TiTaGe2Si2 (space group F222) by HSE -> density of states N(E) averaged over approximately E_F ± 0.2 eV 0.242 states/eV per atom, G_VRH 122.3 GPa, Hill Young's modulus E_H 293.4 GPa, Voigt-Reuss-Hill Poisson ratio ν_VRH 0.200, v_L (polycrystal) 6.395 km s⁻¹, polycrystalline transverse sound velocity 3.916 km s⁻¹
CoAg6 (space group R-3, no. 148) by MACE-MPA-0 (machine-learned potential) -> enthalpy of formation 0.21 eV per atom
AgAu2Sb (space group P4/mmm, no. 123) by r²SCAN -> elastic stiffness coefficient c44 13.16 GPa
GaSCl (space group P21/m) by r2SCAN+D3(BJ) -> ΔE relative to R3m 27.73 meV atom⁻¹
Zn6S3SeTe2 (space group Cm, no. 8) by HSE -> calculated energy band gap 1.71 eV
Ni2Cu3 (space group Immm), -1% biaxial strain in the (100) plane by HSE (remark: doubtful) -> volume 11.7 Å³ per atom
MgZnO2 (space group Cm), +1.6% biaxial strain in the (001) plane, other dimensions held by GGA-PBEsol -> effective mass of electrons 0.25 m0
Cu2PdMg4 (space group R-3m, no. 166) by MACE-MPA-0 (machine-learned potential) -> elastic stiffness coefficient c44 28.29 GPa, Voigt-Reuss-Hill Poisson ratio ν_VRH 0.282, v_L (polycrystal) 4.527 km s⁻¹, polycrystalline transverse sound velocity 2.494 km s⁻¹, Θ_D (elastic) 317.5 K
MgTi3C (space group Pm-3m) by LDA -> density of states N(E) averaged over approximately E_F ± 0.2 eV 0.621 states/eV per atom
PbSi6C3Ge4 (space group Imm2, no. 44) by LDA -> density of states N(E) averaged over approximately E_F ± 0.4 eV 0.201 states/eV per atom
manganese(II) bromide (space group C2/m, no. 12) by TPSSh -> magnetization M 0.00 μB/atom
pyrochlore indium disilicate, -1% isotropic strain within the (001) plane by GGA-PBEsol -> volume 9.5 Å³ per atom [lab value: unstrained In2Si2O7 (C2/m): volume = 11.89 Å³/atom (300 K, diffraction)]
CuMnLi14O9 (space group P3, no. 143), +1% isotropic strain within the (0001) plane by SevenNet-0 (machine-learned potential) -> volume 9.7 Å³ per atom
AgIn8Bi2 (space group C2/m), -3.6% biaxial strain in the (100) plane by GGA-PBEsol (remark: doubtful) -> strain energy per atom 3.039 meV atom⁻¹
MnAgS2 (space group R3m, no. 160) by OFR2 (remark: doubtful: it includes the strain energy of another functional's geometry) -> enthalpy of formation -0.48 eV per atom
Fe7Nb6 μ phase by GGA-PBEsol -> volume 13.5 Å³ per atom
Fe2Au2Sr3O5Se2 (space group I4/mmm, no. 139) by r2SCAN+SOC -> density of states N(E) averaged over approximately E_F ± 0.4 eV 0.184 states/eV per atom, largest local spin magnetic moment μ_spin 3.790 μB, magnitude of the largest atomic orbital magnetic moment 0.032 μB
ordered InP0.5Sb0.5 (space group P-4m2, no. 115), pressure: 4.5 GPa by r²SCAN -> volume change -6.269 %
ordered HfSnS2.5Se1.5 (space group Pm, no. 6), same cell size and shape as Hf2Ti2S5Se3 by LDA -> density of states N(E) averaged over approximately E_F ± 0.4 eV 0.191 states/eV per atom
W2MoC (space group Cmcm, no. 63) by PET-OMat-S (machine-learned potential) -> G_VRH 82.13 GPa, Hill Young's modulus E_H 225.7 GPa, Voigt-Reuss-Hill Poisson ratio ν_VRH 0.374, v_L (polycrystal) 5.198 km s⁻¹, polycrystalline transverse sound velocity 2.333 km s⁻¹, Θ_D (elastic) 332.5 K
ordered Zn0.4Cd0.2Hg0.4Se0.4Te0.6 (space group P1, no. 1), P1 ordering, 59% unlike pairs by PET-OMAD-S (machine-learned potential) -> G_VRH 16.78 GPa, Hill Young's modulus E_H 44.98 GPa, maximum phonon frequency at Γ (simulation cell) 203.5 cm-1, total energy with respect to the Cm configuration with 54% unlike-atom pairs 0.338 meV atom⁻¹, Voigt-Reuss-Hill Poisson ratio ν_VRH 0.341, v_L (polycrystal) 3.216 km s⁻¹
Sn8Au2Pd3Co (space group Pm, no. 6) by PET-OMat-S (machine-learned potential) -> lowest zone-centre optic mode frequency (negative when imaginary) 40.50 cm-1
arsenic monosulfide (space group P-3m1, no. 164) by r2SCAN+D3(BJ) -> theoretical density 4.273 g/cm³, average nearest-neighbour interatomic distance 2.514 angstrom, a-axis length 3.607 angstrom, c-axis lattice parameter 22.14 angstrom, average distance from the As site to its first coordination shell 2.558 angstrom [lab value: AsS (α, P21/c): density = 3.506 g/cm³ (292 K)]
Al3Pu (space group R-3m, no. 166), uniaxial strain ∥ [11-20]: +3.6% by HSE (remark: not the ground state) -> magnetization M 1.28 μB/atom
SiH8 (space group I-4m2), at 2 GPa by vdW-DF-C09 -> lowest zone-centre optic mode frequency (negative when imaginary) -33.55 cm-1
Os4FeGa5 (space group P4/mmm), -1.6% biaxial strain in the (110) plane by GGA-PBEsol -> ε_⊥ (normal to the (110) plane) 1.277 %
CuNi2Te6 (space group C2/m, no. 12) by r2SCAN+rVV10 -> enthalpy of formation -0.16 eV per atom
AgF2H (space group R-3m, no. 166), +2% isotropic strain within the (0001) plane by LDA -> effective mass of electrons 0.55 m0
beta-lead(II) oxide (space group Pbcm, no. 57) by HSE -> median energy of optical transitions 5.955 eV
HfAg3LiTe4 (space group P-43m, no. 215) by GGA-PBEsol -> bulk modulus K 33 GPa
Na5NpO6 (space group C2/m), +0.75% biaxial strain in the (100) plane by r²SCAN -> longest O bond length in the first coordination shell 2.047 angstrom, ε_⊥ (normal to the (100) plane) -0.372 %
4H-germanium, applied [11-20]–[1-100] shear of +1.5% by HSE -> calculated energy band gap 0.47 eV